At the HSEsol level, CaF2 (space group Fm-3m, #225) shows a calculated band gap of 9.3 eV. Experimentally, it has a band gap of 12.1 eV.
According to DFT-PBEsol, CuBa4NaC2O10 (space group I-42m, #121) (at 12 GPa) has a calculated band gap of 1.4 eV.
According to SG4, GeSi8C (space group R3m, #160) has a calculated band gap of 0.0 eV.
According to MS1, InAgAuCa (space group F-43m, #216) has a calculated band gap of 0.0 eV.
At the DFT-PBEsol level, GaInMn6C2 (space group Fm-3m, #225) (+1% uniaxial strain along [001]) shows a calculated band gap of 0.0 eV.
At the GW (G0W0@r²SCAN) level, Al2CaSrSi2O8F2 (space group C2, #5) (-2.25% biaxial strain in the (010) plane) shows a calculated band gap of 8.4 eV.
At the DFT-HSE06 level, CaCo2SiGa (space group I4mm, #107) (on the lattice of CaCo2SiSb) shows a calculated band gap of 0.0 eV.
According to RS-DDH, Bi2SrO6 (space group P-31m, #162) has a calculated band gap of 3.2 eV. Experiment gives it a band gap of 1.93 eV (PbSb2O6 type).
At the LDA (VWN) level, BaPtGe3 (space group I4mm) shows a calculated band gap of 0.0 eV.
According to DFT-PBEsol, TiSi3C4 (space group Amm2, #38) (+0.75% uniaxial strain along [010]) has a calculated band gap of 1.4 eV.
According to DFT-PBEsol, Ir2AgSc3 (space group P-3m1, #164) has a calculated band gap of 0.0 eV.
According to DFT-r2SCAN, Bi3RbCs2Te2SSe3 (space group P1, #1) has a calculated band gap of 1.3 eV.
According to DD-r²SCANH, NbCsBr6 (space group R-3m, #166) (on the lattice of CsNbCl6) has a calculated band gap of 2.4 eV.
According to DD-RSH-CAM, V2Mg3O8 (space group Cmce, #64) (+1% biaxial strain in the (001) plane, other dimensions held) has a calculated band gap of 6.9 eV. In experiments on unstrained V2Mg3O8 (Cmce), the optical gap is 3.85 eV (fundamental absorption boundary, optical absorption).
According to DFT-r2SCAN, CrZrHfN3 (space group C2, #5) has a calculated band gap of 0.0 eV.
At the evGW0@PBEsol level, hexagonal GaP (at 1 GPa) shows a calculated band gap of 2.3 eV. Experimentally, GaP (P63mc) has a band gap of 2.19 eV (nanostructure, film, 10 K, photoluminescence excitation).
According to DFT-HSE06, IrLu (space group P6_3/mmc, #194) (-2.4% uniaxial strain along [0001]) has a calculated band gap of 0.0 eV.
At the optB88-vdW level, Ge4F4IBr3 (space group Cm) shows a calculated band gap of 2.7 eV.
At the PBEsol+DMFT level, Sn3Al3Fe4Mn2 (space group Imm2, #44) shows a calculated band gap of 0.0 eV.
At the HISS+SOC level, AgIrCaBaN (space group Imma, #74) (-1% biaxial strain in the (001) plane) shows a calculated band gap of 0.0 eV.
At the DFT-HSE06 level, SnAlCuS4 (space group I-4, #82) shows a calculated band gap of 2.5 eV.
According to DFT-PBEsol, Rh2FeTi3 (space group P4/mmm, #123) (on the lattice of Zr3FeRh2) has a calculated band gap of 0.0 eV.
According to DFT-r2SCAN, ceria (CeO2) (space group Fm-3m) (-4.5% biaxial strain in the (110) plane) has a calculated band gap of 2.2 eV. Experimentally, unstrained CeO2 (cubic, Fm-3m) has a band gap of 3.2 eV.
According to LC-ωPBE, B2NP (space group P3m1) (+3% biaxial strain in the (11-20) plane) has a calculated band gap of 5.8 eV.
At the DFT-HSE06 level, AlW2C (space group P6_3/mmc, #194) (-2.25% biaxial strain in the (10-10) plane, other dimensions held) shows a calculated band gap of 0.0 eV.
According to DFT-HSE06, SrBaK2I6 (space group R3, #146) (-0.5% biaxial strain in the (0001) plane) has a calculated band gap of 5.1 eV.
At the mBEEF level, Li5AgCu4 (space group Cmmm) (-1.5% uniaxial strain along [100]) shows a calculated band gap of 0.0 eV.
At the r²SCANh level, AlGa2InAs4 (space group Pmm2, #25) (-1.6% biaxial strain in the (001) plane) shows a calculated band gap of 1.4 eV.
According to DFT-HSE06, Ag2MgBa (space group R-3m, #166) has a calculated band gap of 0.0 eV.
At the DFT-PBEsol level, CuZr2Hf (space group P4/mmm, #123) (-0.8% biaxial strain in the (001) plane) shows a calculated band gap of 0.0 eV.
At the SCAN0 level, NiPb2F6 (space group P-3, #147) (on the lattice of Sn2NiF6) shows a calculated band gap of 6.8 eV.
At the OFR2 level, ScY2AgC (space group P4/mmm, #123) (on the lattice of MgY2ScC) shows a calculated band gap of 0.0 eV.